Computed values

MACE-MPA-0+D3(BJ) (machine-learned potential) predicts that 2H-SnS₂ (biaxially strained by -0.5% in the (0001) plane) (remark: without LO-TO splitting) has a highest-frequency Γ mode without LO–TO splitting of 323 1/cm. In experiments on unstrained SnS2 (P-3m1), the highest zone-centre phonon is 339 cm⁻¹ (single crystal, room-temperature far-infrared reflectivity).
optB88-vdW gives W3MoS6Se2 in P3m1 (-1.5% uniaxial strain along [11-20]) a hole effective mass (harmonic mean over directions) of 0.844 mₑ, a strain energy of 2.917 meV atom⁻¹ and a σ_uniaxial (tensile > 0) of -3.320 GPa.
PBE+D3(BJ) predicts that LiCH₃O₃ in Pna2₁, no. 33 (biaxially strained by -0.5% in the (001) plane) has a volume of 9.5 A^3/atom.
PBE+D3(BJ) predicts that ZrTiS₄ in P3̄m1, no. 164 (biaxially strained by +3% in the (0001) plane) (remark: without LO-TO splitting) has a highest-frequency Γ mode without LO–TO splitting of 343 1/cm.
WC gives FePbGeTaO₆ in F4̄3m, no. 216 a magnetic moment of 0.50 μB per atom.
PBEsol predicts that CdZn₃S₄ in Amm2, no. 38 has a CBM effective mass of 0.17 mₑ.
MACE-MPA-0 (machine-learned potential) predicts that Mg₂ScTa in Pmm2, no. 25 (biaxially strained by +1% in the (001) plane) has a volume of 20.8 A^3/atom.
LDA gives HfZrSi₂O₈ in C222, no. 21 (ε_[100] = +1%, uniaxial) a strain energy of 0.598 meV atom⁻¹ and a σ_uniaxial (tensile > 0) of 1.901 GPa.
PBEsol gives ScH₂F in P4/mmm, no. 123 a calculated smallest direct gap of 2.041 eV.
PBEsol gives Na₂HPO₄ in P2₁, no. 4 (ε_[010] = +0.5%, uniaxial) a volume of 11.4 A^3/atom.
PET-OMat-S (machine-learned potential) gives MnTaC2 in Amm2 a heat of formation of 0.47 eV atom⁻¹.
PBE+D3(BJ) predicts that InGaSSe in Pm, no. 6 has a volume of 25.3 A^3/atom.
PET-OMat-S (machine-learned potential) predicts that NaLiFe2F6 in Amm2 (-2% uniaxial strain along [001]) (remark: doubtful: it relaxed to a cell whose proportions differ from the given one's by over 8%) has a strain energy of 0.924 meV atom⁻¹ and a σ_uniaxial (tensile > 0) of -1.240 GPa.
PBEsol predicts that Hf₂W in Cmmm, no. 65 (ε_[010] = +1.2%, uniaxial) has a volume of 19.0 A^3/atom.
PBE predicts that Cu6SnSb in Pmm2 (+3% uniaxial strain along [001], other dimensions held) has a calculated E_g of 0.00 eV.
PBE predicts that MoRe in P3m1, no. 156 (at 16 gigapascals) has a unit-cell edge length a of 2.737 Å, a c-axis length of 9.065 Å, a density of 15.94 g/cm3, a mean nearest-neighbour distance of 2.711 Å and a d_min(Mo–any atom) of 2.737 Å.